Formula  Space group  Case  Theory  Remark  Result  lab value
Ag₃FrS₂  #164  -  PET-MAD-S 1.6 (machine-learned potential)  doubtful: it relaxed to a cell whose proportions differ from the given one's by over 8%; without LO-TO splitting  top optical phonon 332 cm⁻¹  -
chalcostibite copper antimony disulfide  #62  -  DD-r²SCANH  -  theoretical smallest direct gap 1.470 eV  smallest direct gap = 1.6 eV (300 K, optical absorption)
AgAu₃Nb  #8  -  r²SCAN  -  mean distance from Au to its 12 nearest neighbours 2.911 Å; mean distance from Ag to its 12 nearest neighbours 2.913 Å  -
AgCuSn₈  #21  -  r²SCAN  -  bulk modulus 56 GPa  -
AlFeO₂Sr₆  #225  uniaxial strain ε = -0.5% along [111]  BEEF-vdW  doubtful  energy relative to the unstrained cell 0.161 meV/atom; uniaxial stress, positive in tension -0.341 GPa  -
titanium triselenide  #11  +1.2% [010]/[100] shear strain  GFN1-xTB (tight binding)  -  density of states within about 0.2 eV of the Fermi level 0.211 states/eV per atom  -
zirconium disulfide  #166  -  HSE  -  theoretical smallest direct gap 2.470 eV  -
AgNTi₂Zr  #123  uniaxial strain ε = +2% along [110]  r²SCAN+D3(BJ)+SOC  -  volume 15 Å³ per atom  -
MnNi₇  #225  -2.25% (001) biaxial strain  r²SCAN+rVV10  -  volume 10 Å³ per atom  -
CdHgSeTe  #160  +1% (0001) biaxial strain  HSE12  -  volume 32 Å³ per atom  -
Ti3Zn2Al  Cmmm  -  r²SCAN  without LO-TO splitting  top optical phonon 337 cm⁻¹  -
PS₃Sc₄  #221  -  GGA-PBEsol  -  bulk modulus 110 GPa  -
scheelite-type yttrium orthovanadate  #88  -  PET-OMAD-S (machine-learned potential)  -  volume 12 Å³ per atom  YVO4 (I41/amd): volume = 13.28 Å³/atom (diffraction)
GdScO3  Pnma  -2% uniaxial strain along [001]  HSE  -  net moment 1.4 μB per atom  -
Cu₂HfS₄Zn  #121  -  SevenNet-0 (machine-learned potential)  without LO-TO splitting  top optical phonon 365 cm⁻¹  -
Co4Si  I4/m  -  r²SCAN  -  density of states within about 0.4 eV of the Fermi level 0.774 states/eV per atom; spin polarisation near the Fermi level -56.65 %; largest spin moment on one atom 1.682 μB  -
Sn2Ge3Se2Te2S  Cm  -  GGA-PBEsol  -  density 5.929 g/cm³; mean distance to the nearest neighbour 2.685 Å; lattice constant a 12.98 Å; lattice constant b 5.888 Å; lattice constant c 9.188 Å; β of the conventional cell 134.1 °  -
Zn2SeTe  P3m1  at 2 GPa  r²SCAN  -  volume 25 Å³ per atom  -
AsCa₄Li₂Na₂P₂Sb  #6  -  r²SCAN  -  energy of formation -1.0 eV per atom  -
Ba3In2O6  I4/mmm  -  r²SCAN  -  energy of formation -2.4 eV per atom  -
Ba₂O₆ScTa  #123  -  HSE  without LO-TO splitting  top optical phonon 802 cm⁻¹  -
Al₆Ni₃Rh  #38  -  TPSS  doubtful: it includes the strain energy of another functional's geometry  energy of formation -0.6 eV per atom  -
Cu₂Hf₃Zn  #123  -  GGA-PBEsol  -  theoretical band gap 0.0 eV  -
RuAl2  Pnma  -  DFT-LDA  -  volume 13 Å³ per atom  -